crystal & symmetry & case & method & remark & result & experimental value \\
\hline
BaMgAgGa & R3m & neutral Xe interstitial, 32-atom cell & HSE06 & - & N(E) within ~0.4 eV of E$_{F}$ 0.444 states/eV per atom & - \\
SrCa$_{5}$Ag$_{6}$ & P2/m & neutral antisite Sr on the Ca sublattice (SrCa) (site 2 of 3), 24-atom cell & PBEsol & - & N(E) within ~0.4 eV of E$_{F}$ 0.672 states/eV per atom & - \\
A15 V$_{3}$Pt & Pm$\bar{3}$n & Pb incorporated on the Pt sublattice (Pb$_\text{Pt}$), 1 in 8 & HSE06 & - & N(E) within ~0.4 eV of E$_{F}$ 0.699 states/eV per atom & - \\
LaPdSn & P31m & neutral Pd-on-Sn antisite, 27-atom cell & HSE12s & - & N(E) within ~0.4 eV of E$_{F}$ 0.405 states/eV per atom & - \\
CdI2-type palladium ditelluride & - & Ir incorporated on the Pd sublattice (IrPd), 11.1% Ir & HSEsol & - & N(E) within ~0.4 eV of E$_{F}$ 0.364 states/eV per atom & - \\
CaPt2AuO6 & C2/m & F substituting for O (3-fold site), 1 in 18 & PBEsol & - & N(E) within ~0.4 eV of E$_{F}$ 0.302 states/eV per atom & - \\
UNCl & P4/nmm & - & optB86b-vdW+U & doubtful & N(E) within ~0.4 eV of E$_{F}$ 0.026 states/eV per atom; spin polarization ratio near the Fermi energy 97.21 % & - \\
La2Pd3InSn4 & P-4m2 & neutral In-on-Sn antisite (site 1 of 3), 30-atom cell & r²SCAN+SOC & - & N(E) within ~0.4 eV of E$_{F}$ 0.371 states/eV per atom & - \\
Sc$_{4}$InGeC$_{2}$ & P$\bar{6}$m2 & - & LDA & - & N(E) within ~0.4 eV of E$_{F}$ 0.463 states/eV per atom & - \\
LaY$_{3}$Pd$_{12}$ & P4/mmm & neutral antisite La on the Y sublattice (LaY) (site 1 of 2), 32-atom cell & PBEsol & - & N(E) within ~0.4 eV of E$_{F}$ 0.520 states/eV per atom & - \\
Fe$_{3}$Ga & Pm$\bar{3}$n & - & vdW-DF2 & - & N(E) within ~0.4 eV of E$_{F}$ 0.806 states/eV per atom; spin polarization ratio near the Fermi energy -14.07 %; maximum local spin moment 2.209 μ_B & Fe3Ga (Fm-3m): ordered moment 1.7 μB (for Fe) \\
TiCr$_{2}$ & Fd$\bar{3}$m & - & rMS-RPBEl & - & N(E) within ~0.4 eV of E$_{F}$ 0.642 states/eV per atom & - \\
Cu3SbSe4 & Pmn21 & neutral Sb vacancy, 32-atom cell & r2SCAN & - & N(E) within ~0.4 eV of E$_{F}$ 0.577 states/eV per atom & - \\
Pt$_{3}$Ag$_{2}$ & R$\bar{3}$m & neutral Ag vacancy (VAg), 35-atom cell & BEEF-vdW & - & N(E) within ~0.4 eV of E$_{F}$ 0.856 states/eV per atom & - \\
Mg$_{3}$In & P6$_{3}$/mmc & - & HSE06 & - & N(E) within ~0.4 eV of E$_{F}$ 0.394 states/eV per atom & - \\
Sc$_{4}$Pt$_{2}$AuAg & R$\bar{3}$m & - & SOGGA & - & N(E) within ~0.4 eV of E$_{F}$ 0.751 states/eV per atom & - \\